{"formula": "delta1-MoN", "case": "+3% biaxial strain in the (0001) plane", "xc": "PET-OMat-S (machine-learned potential)", "energy relative to the unstrained cell [meV/atom]": 26.80, "mean in-plane stress, positive in tension [GPa]": 13.91}
{"formula": "YPt2PbP", "sg": "P4/nmm", "xc": "DFT-r2SCAN", "volume [Å³ per atom]": 20}
{"formula": "C5 Si4 Ta1", "sg": "P3m1", "xc": "GFN1-xTB (tight binding)", "elastic constant C33 [GPa]": 377.4, "elastic constant C44 [GPa]": 61.25}
{"formula": "Al2 S1 Se1", "sg": "P-6m2", "xc": "PBE+D3", "elastic constant C33 [GPa]": 39.43, "elastic constant C44 [GPa]": 8.17, "Poisson's ratio (Hill average)": 0.259}
{"formula": "O1 Sn1", "sg": "P4/nmm", "case": "on the lattice of PbO", "xc": "r2SCAN+rVV10", "bulk modulus [GPa]": 19, "measured": "O1 Sn1 (P4/nmm): bulk modulus = 35 GPa (powder, energy-dispersive X-ray diffraction under pressure)"}
{"formula": "half-Heusler TiCoAs", "sg": "F-43m", "case": "at 2.5 GPa", "xc": "PET-OMat-S (machine-learned potential)", "remark": "without LO-TO splitting", "highest zone-center phonon [cm⁻¹]": 284}
{"formula": "C5 Nb8", "sg": "R-3m", "xc": "AM05", "remark": "doubtful: it includes the strain energy of another functional's geometry", "formation energy [eV per atom]": -0.6}
{"formula": "As2 Ba1 O8 Pb2", "sg": "P1", "case": "+1% biaxial strain in the (010) plane", "xc": "SevenNet-l3i5 (machine-learned potential)", "volume [Å³ per atom]": 16}
{"formula": "S2 Se1 Sn4 Te1", "sg": "C2/m", "case": "+0.5% biaxial strain in the (100) plane", "xc": "DFT-r2SCAN", "energy relative to the unstrained cell [meV/atom]": 0.286, "mean in-plane stress, positive in tension [GPa]": 0.365}
{"formula": "Si4 W3 Zr1", "sg": "Pmm2", "case": "+0.5% uniaxial strain along [010]", "xc": "PET-OMAD-S (machine-learned potential)", "energy relative to the unstrained cell [meV/atom]": 0.355, "uniaxial stress, positive in tension [GPa]": 0.784}
{"formula": "Mg1 Se3 Zn2", "sg": "P3m1", "xc": "DFT (LDA)", "static dielectric constant": 9}
{"formula": "C3 N1 Ti4", "sg": "Pm-3m", "case": "+3% uniaxial strain along [001], other dimensions held", "xc": "DFT (LDA)", "calculated band gap [eV]": 0.0}
{"formula": "As1 Ga3 In1 N3", "sg": "P3m1", "xc": "revPBE", "density of states within about 0.2 eV of the Fermi level [states/eV per atom]": 0.109}
{"formula": "Si5GeN8", "sg": "Cc", "case": "-0.8% uniaxial strain along [100]", "xc": "DFT-PBEsol", "electron effective mass [electron masses]": 0.51}
{"formula": "Cl2 F2 Ti1", "sg": "Cmmm", "case": "+0.5% biaxial strain in the (010) plane", "xc": "r2SCAN+D3(BJ)", "calculated smallest direct gap [eV]": 1.631}
{"formula": "Hf1 Re2", "sg": "P6_3/mmc", "xc": "rev-vdW-DF2", "density of states within about 0.4 eV of the Fermi level [states/eV per atom]": 0.867}